crystal; symmetry; system; method; remark; result; lab value
LaCu6In6; C2/m; Mn substituting for Cu (site 1 of 2), 1 in 12; BLYP; doubtful: it includes the strain energy of another functional's geometry; substitution energy 0.28 eV; -
Ta3VSe10; Pm; -; rev-vdW-DF2; -; mean electron effective mass 1.02 m_e; -
CdS; No. 186; -; PBEsol; -; "calculated widest gap near the Fermi level 1.046 eV; calculated gap between filled and empty levels 1.046 eV"; CdS (β, zincblende, F-43m): band gap = 2.5 eV
SnGa2Pt7; No. 139; (100) slab, 4.0 Å slab; mBEEF; doubtful: it includes the strain energy of another functional's geometry; surface energy 1.63 J/m2; -
BaSrGa4O8; P-31m; neutral Ba interstitial, 42-atom cell, from the pure elements; PBEsol+D3; doubtful: it includes the strain energy of another functional's geometry; formation energy 1.17 eV; -
AlCu5Ni2Pt2; No. 5; -; SevenNet-l3i5 (machine-learned potential); without LO-TO splitting; highest zone-center phonon frequency 307 cm-1; -
SiO2; No. 122; Pt_Si defect, 1-in-16 replacement; r2SCAN; -; substitution energy 11.10 eV; -
In3Au6Sb2; No. 14; (001) slab, 9.8 Å slab; HSE06; doubtful: the cells may differ in a second way, such as a distortion that only some of them made, so their differences needn't come from the stated change; work function 4.49 eV; -
InSbSe3; No. 156; -; LDA; -; calculated smallest direct gap 0.683 eV; InSbSe3 (Pnma): band gap = 0.92 eV (optical measurement)
Be2H3BO5; No. 1; neutral V_Be defect (site 1 of 2), supercell of 33 atoms; rVV10; -; "net spin moment of the cell 2 μB; largest spin moment on one atom 0.287 μB"; -
Co5Ir4; No. 139; -; r2SCAN; -; net magnetic moment 1.12 μB/atom; -
ScRuSi; P-62m; -; r2SCAN; -; density of states within about 0.4 eV of the Fermi level 0.270 states/eV per atom; -
CrRhPt14; P4/mmm; -; PBEsol; -; "density of states within about 0.4 eV of the Fermi level 1.365 states/eV per atom; spin polarisation near the Fermi level 14.35 %; largest spin moment on one atom 2.427 μB"; -
BiAlCa2O6; No. 14; (010) slab, 11.1 Å slab; LDA; doubtful: it includes the strain energy of another functional's geometry; surface energy 1.52 J/m2; -
Pt2GeBi; No. 57; (010) slab, 7.3 Å slab; r2SCAN; -; work function 4.50 eV; -
Pd2OCl2; No. 141; neutral V_Pd defect, 30-atom host supercell, chemical potentials taken from the elemental phases; PBEsol; -; formation energy 1.65 eV; -
Zn8MoTa3; No. 156; neutral V_Zn defect (site 4 of 4), 36-atom host supercell, chemical potentials taken from the elemental phases; HSE06; doubtful: it includes the strain energy of another functional's geometry; formation energy 1.87 eV; -
CdCu11As4S12Se4; Cm; -; HISS; -; density of states within about 0.4 eV of the Fermi level 0.144 states/eV per atom; -
Cu2RhIr3Sc6; No. 8; -; SevenNet-0 (machine-learned potential); -; formation energy -0.83 eV/atom; -
Cu6TaTi2; No. 191; (10-10) slab, 12.6 Å slab; HSE06; -; work function 4.51 eV; -
NiCoFeMn; No. 156; (11-20) slab, 4.9 Å slab; PBEsol; doubtful: the cells may differ in a second way, such as a distortion that only some of them made, so their differences needn't come from the stated change; "density of states within about 0.2 eV of the Fermi level 1.299 states/eV per atom; spin polarisation near the Fermi level -28.80 %; largest spin moment on one atom 3.770 μB"; -
IrSiTe; P21/c; (010) surface, 6.3 Å film; HSEsol; -; ionization energy 5.11 eV; -
PdIrGe2; No. 31; -; SevenNet-l3i5 (machine-learned potential); -; lowest optical phonon at the zone centre (negative if imaginary) 61.70 cm⁻¹; -
ordered In0.5Ga0.5Te; No. 140; (101) slab, 5.2 Å slab; r2SCAN; -; calculated band gap 0.54 eV; -